## tetragonal perovskite PTO, (001) biaxial strain, ε = +1%
PET-OMat-S (machine-learned potential) results
remark: doubtful: it relaxed to a cell whose proportions differ from the given one's by over 8%
atomic volume: 14.0 Å³ per atom
lab value: unstrained PbTiO3 (P4mm): volume 12.66 Å³/atom (90 K, diffraction)

## Y₂ScInN₄ (space group R3m), (112̄0) biaxial strain, ε = +1%
PET-OMat-S (machine-learned potential) results
energy difference ΔE with respect to the unstrained lattice: 2.702 meV per atom
mean in-plane normal stress in the tension-positive convention: 3.225 GPa

## Ti4Si3Ge (space group P2/m)
PET-OMat-S (machine-learned potential) results
frequency of the lowest Γ-point optical mode (negative values denote imaginary frequencies): 81.16 1/cm

## anatase-type zirconium dioxide, at the lattice parameters of SnO₂
GGA-PBEsol results
⟨d_NN⟩: 2.057 Å
⟨d_NN⟩ (Zr site, 6-fold coordination): 2.075 Å

## GaAl3S6 (space group R3), +1.6% biaxial strain in the (0001) plane
GGA-PBEsol results
calculated minimum direct energy gap: 1.925 eV

## 3C-SiC (space group F-43m)
PET-OMat-S (machine-learned potential) results
remark: without LO-TO splitting
highest-frequency Γ mode without LO–TO splitting: 777 1/cm
lab value: highest zone-centre phonon 797.5 cm⁻¹ (3C (zinc blende), 292 K, FTIR reflectance)

## rock salt indium nitride, at the lattice parameters of ZrN
PET-OMat-S (machine-learned potential) results
remark: without LO-TO splitting
highest-frequency Γ mode without LO–TO splitting: 325 1/cm
lab value: InN (F-43m): highest zone-centre phonon 457 cm⁻¹ (film, Raman scattering)

## FePtP (space group P-62m)
LAK results
density of electronic states g(E) within roughly 0.2 eV on either side of the Fermi level: 0.320 states/eV per atom
degree of spin polarisation around E_F: 32.87 %
maximum local spin moment: 3.070 Bohr magnetons

## Ga (space group Cmce), -3.6% biaxial strain in the (001) plane, other dimensions held
RPBE+D3 results
calculated energy band gap: 0.00 eV
lab value: unstrained Ga (Cmce): band gap 0 eV (a metal, no gap)

## GaTe, sheet
GGA-PBE results
E_vac − E_VBM: 5.30 eV

## Ge8SSe7 (space group Pm)
r²SCAN+rVV10 results
atomic volume: 23.4 Å³ per atom

## Li2AuBi (space group F-43m), at 5 GPa
MACE-MPA-0 (machine-learned potential) results
atomic volume: 18.0 Å³ per atom
lab value: Li2AuBi (F-43m) at ambient pressure: volume 18.38 Å³/atom (diffraction)